Simulation summary

- orthorhombic Ga2 In1 P3(110) surface [Cmc21], 11.6 Å thick layer: DFT (PBEsol) electron affinity 3.89 eV
- WMo3O12 [Cm], sheet, 1 layer: rev-vdW-DF2 formation energy -2.08 eV/atom
- rock salt strontium sulphide(001) surface, 9.0 Å thick layer: HSE06@PBE computed band gap 3.61 eV [observed: bulk SrS (Fm-3m): band gap 4.1 eV (298 K)]
- hexagonal Br1 Co2 P1(11-20) surface [P-6m2], 9.8 Å thick layer: DFT (PBEsol) density of states within about 0.2 eV of the Fermi level 0.930 states/eV per atom
- A15 V3Si [Pm-3n], Fe substituting for V, 1 in 24: DFT (r2SCAN) density of states within about 0.4 eV of the Fermi level 1.075 states/eV per atom
- InGaAl2P4 [P3m1], neutral Li interstitial, 32-atom cell: hybrid DFT (HSE06) computed widest gap near the Fermi level 2.081 eV, computed gap between filled and empty levels 0.000 eV
- cubic palladium [Fm-3m]: PET-OMat-S (machine-learned potential) volume 15.3 Å³/atom [observed: volume 14.71 Å³/atom (diffraction)]
- tetragonal Co1 Ga8 Lu2 [P4/mmm], gallium-site aluminum (Al_{Ga}) (site 1 of 3), 6.25% Al doping: DFT (r2SCAN) density of states within about 0.4 eV of the Fermi level 0.301 states/eV per atom
- cubic Ni1 Ti2 [Fm-3m], neutral missing nickel atom (v_{Ni}), calculated in a cell of 24 atoms: revTPSS density of states within about 0.4 eV of the Fermi level 1.591 states/eV per atom
- PtPdGeSi [Pmn21], (100) surface, 5.4 Å film: DFT (PBE) density of states within about 0.2 eV of the Fermi level 0.478 states/eV per atom
- NiPd [R-3m]: SevenNet-0 (machine-learned potential) volume 13.4 Å³/atom
- orthorhombic Hf1 O8 Ti1 Zr2 [Fmm2], oxygen-site fluorine (F_{O}) (4-fold site), site fraction 1/16: r²SCAN+D3(BJ)-ATM net spin moment of the cell 1 μB
- PbFCl-type zirconium oxysulfide, zirconium-site lutetium (Lu_{Zr}), site fraction 1/8: DFT (r2SCAN) computed widest gap near the Fermi level 1.426 eV, computed gap between filled and empty levels 0.000 eV
- monoclinic Ge1 N4 Sn2 [Pm]: HSE06@PBE computed widest gap near the Fermi level 1.447 eV, computed gap between filled and empty levels 1.447 eV
- PdNiSi2 [Pmn21]: AM05 computed band gap 0.00 eV
- Al3GaN4 [P-43m]: DFT (PBEsol) (remark: doubtful: it includes the strain energy of another functional's geometry) energy of mixing from GaN and AlN in the F-43m structure 1.373 meV/atom
- rhombohedral Hf1 Mg1 [R-3m], neutral missing magnesium atom (v_{Mg}), 32-atom cell, Hf-rich growth conditions: DFT (PBEsol) formation energy 1.94 eV
- monoclinic Li2 N4 Nb1 Ta1 [C2/m]: DFT-LDA formation energy -1.31 eV/atom
- PdPtTe2 [R3m], S substituting for Te (next to 3 Pd), 1 in 14: PBE+D3(BJ) lattice constant a 3.960 Å, lattice constant c 19.29 Å, mean distance from the doped site to its 3 nearest neighbours 2.371 Å, change in volume per atom -1.748 %
- rhombohedral As1 Au2 Ga1 Li4 [R3m], neutral gold-on-lithium antisite defect (Au_{Li}) (next to 3 As, 4 Au, 3 Ga and 4 Li), calculated in a cell of 32 atoms: DFT (PBE) density of states within about 0.4 eV of the Fermi level 0.237 states/eV per atom
- trigonal Al1 As1 Ga1 N1(11-20) surface [P3m1], 7.2 Å thick layer: rSCAN computed band gap 0.72 eV
- trigonal In3 N4 Tl1 [P3m1], nitrogen-site silicon (Si_{N}) (site 2 of 4), 25% Si doping: DFT (PBEsol) lattice constant a 3.575 Å, lattice constant c 12.99 Å, mean distance from the doped site to its 4 nearest neighbours 2.671 Å, change in volume per atom 12.68 %
- tetragonal Au4 Mn1(110) surface [I4/m], 4.6 Å thick layer: DFT (PBEsol) work function 5.04 eV
- TiMoSi4 [F222], (110) surface, 8.1 Å film: DFT (PBEsol) surface energy 2.58 J/m2
- rock salt rubidium bromide(110) surface, 14.5 Å thick layer: DFT-LDA ionization potential 5.32 eV
- monoclinic PZT 50/50 [Pm], neutral missing oxygen atom (v_{O}) (next to 2 Ti), 30-atom simulation cell, with respect to the elemental phases: DFT (PBEsol) formation energy 4.66 eV
- tetragonal ZGP [P-4m2], phosphorus-site silicon (Si_{P}), site fraction 1/16: DFT-LDA substitution energy 1.25 eV
- monoclinic indium(III) oxide [P21/m]: DFT-LDA computed band gap 0.32 eV [observed: In2O3 (bixbyite): band gap 2.7 eV (approximate, at zone centre, ARPES)]
- trigonal C6 Si5 Sn1 [P3m1], neutral missing carbon atom (v_{C}) (site 1 of 6), 48-atom simulation cell, with respect to the elemental phases: DFT (PBEsol) formation energy 3.88 eV
- half-Heusler TaFeSb [F-43m], neutral Fe vacancy, 24-atom cell: DFT (r2SCAN) mean outward shift of the defect site's first shell of neighbours -0.056 Å, largest shift of a host atom 0.107 Å
- YF3 [Pnma], Ti substituting for Y, 12.5% Ti: DFT (PBE) net spin moment of the cell 1 μB, largest spin moment on one atom 0.724 μB
- Bi2 Sb4 Te9, neutral missing antimony atom (v_{Sb}) (site 1 of 4) in a sheet, calculated in a cell of 30 atoms: DFT (r2SCAN) height between the outermost atoms 7.522 Å, mean outward shift of the defect site's first shell of neighbours -0.021 Å, largest shift of a host atom 0.289 Å